According to HSE06 hybrid DFT, cubic Te1 Ti7 (space group Fm-3m) (at a pressure of 9 GPa) has a calculated band gap of 0.00 eV. At the PBEsol+DMFT level, trigonal Nb2 Re7 (space group P-3m1) shows a calculated band gap of 0.00 eV. According to HISS, hexagonal B3 Ru2 (space group P6_3/mmc) has a calculated band gap of 0.00 eV. According to HSE06 hybrid DFT, monoclinic Al2 Cu1 I1 S3 (space group Cm) (uniaxial [100] strain of +3%) has a calculated band gap of 2.75 eV. At the HSE06 hybrid DFT level, rhombohedral In2 Se6 Zn3 (space group R3) (uniaxial [11-20] strain of +0.75%) shows a calculated band gap of 1.90 eV. According to evGW0@PBEsol, tetragonal carbon diselenide (space group P4_2/mnm) (initialized in the P42/mnm phase) has a calculated band gap of 5.04 eV. According to r2SCAN+rVV10, rhombohedral Co4 Ni1 S8 V1 (space group R3m) (+2% (0001) biaxial strain) (remark: doubtful: the gap is so narrow that the bands may be crossed or inverted) has a calculated band gap of 0.09 eV. At the HSE06 hybrid DFT level, H2V2O5 (space group C2/m) (+2.4% biaxial strain in the (001) plane) shows a calculated band gap of 2.23 eV. In experiments on H2V2O5 (C2/m), the optical gap is 1.2 eV (nanostructure, absorption onset from reflectance). According to LAK, monoclinic Bi2 S2 Sb1 (space group C2/m) has a calculated band gap of 0.65 eV. At the rVV10 level, rhombohedral C1 O1 Se1 (space group R3m) shows a calculated band gap of 3.58 eV. At the PBE0 level, monoclinic C16H6N4O4 (space group P2_1) (at a pressure of 1.5 GPa) shows a calculated band gap of 2.54 eV. According to HSE06 hybrid DFT, Heusler Co2FeIn (space group Fm-3m) has a calculated band gap of 0.00 eV. At the DFT (PBEsol) level, rhombohedral C1 Li1 N1 O1 (space group R-3) shows a calculated band gap of 4.95 eV. According to AM05, cubic Ag1 Ga1 Ni1 Ti1 (space group F-43m) has a calculated band gap of 0.00 eV. At the r2SCAN meta-GGA level, monoclinic Co2 Cu5 Ni5 (space group C2/m) (+1.5% (001) biaxial strain) shows a calculated band gap of 0.00 eV. At the PBE0 level, monoclinic Ag2 Li2 S4 Ti1 (space group Cm) shows a calculated band gap of 3.36 eV.